First-principles data

PBE+D3(BJ) run on 14H-SiC (P3m1) (remark: doubtful: it includes the strain energy of another functional's geometry) finished: formation energy = -0.29 eV/atom [measured: SiC (cubic, beta, F-43m): formation enthalpy -65.3 kJ/mol (298.15 K)]
PBEsol run on AuLi2AsTe4 (P-42m, No. 111), -1.6% biaxial strain in the (110) plane finished: density of states within about 0.2 eV of the Fermi level = 0.398 states/eV per atom, energy relative to the unstrained cell = 1.546 meV/atom, mean in-plane stress, positive in tension = -0.472 GPa
PET-OMat-S+D3(BJ) (machine-learned potential) run on Sr3AsBi (Pm-3m, No. 221) finished: volume = 39.2 Å³/atom
PET-MAD-S 1.6 (machine-learned potential) run on hafnium titanium nitride HfTi2N3 (P-3m1, No. 164) finished: shear modulus (Hill average) = 148.7 GPa, Young's modulus (Hill average) = 368.7 GPa, elastic constant C11 = 416.6 GPa, elastic constant C12 = 121.7 GPa, elastic constant C13 = 161.3 GPa, elastic constant C33 = 400.1 GPa
MACE-MPA-0 (machine-learned potential) run on TiCoPtAl (Pmmm), -0.8% biaxial strain in the (001) plane finished: energy relative to the unstrained cell = 1.435 meV/atom, mean in-plane stress, positive in tension = -2.114 GPa
PBEsol run on rhenium antimonide ReSb4 (P-1, No. 2), +1% biaxial strain in the (100) plane finished: volume = 26.4 Å³/atom
LDA run on Ca-Mg-Bi compound CaMg2Bi2 (P-3m1, No. 164) finished: elastic constant C33 = 68.37 GPa, elastic constant C44 = 29.07 GPa, Poisson's ratio (Hill average) = 0.241, longitudinal speed of sound in a polycrystal = 3.634 km/s, transverse speed of sound in a polycrystal = 2.123 km/s, elastic Debye temperature = 228.9 K
PBEsol run on Ti-Pd-Au compound Ti2PdAu (Pmm2, No. 25), +1.5% uniaxial strain along [001] finished: volume = 15.7 Å³/atom
WC run on Fe3Si (Fm-3m), at 5 GPa finished: density of states within about 0.2 eV of the Fermi level = 0.858 states/eV per atom, mean Fermi velocity = 2.111 10⁵ m/s, spin polarisation near the Fermi level = 10.15 %, largest spin moment on one atom = 2.467 μB [measured: Fe3Si (Fm-3m) at ambient pressure: ordered moment 1.2 μB (for Fe)]
GW (G0W0 from PBE) run on LiNbO2 (P63/mmc), at 4.5 GPa finished: calculated band gap = 2.48 eV
PBE run on molybdenum cobalt nickel phosphide Mo2CoNiP2 (P-62m, No. 189), +1.5% shear strain between [0001] and [1-100] finished: energy relative to the unstrained cell = 1.066 meV/atom, shear stress = 1.842 GPa
PBEsol run on CsLiSnN2 (P-4m2), -0.5% biaxial strain in the (001) plane finished: energy relative to the unstrained cell = 0.471 meV/atom, mean in-plane stress, positive in tension = -0.676 GPa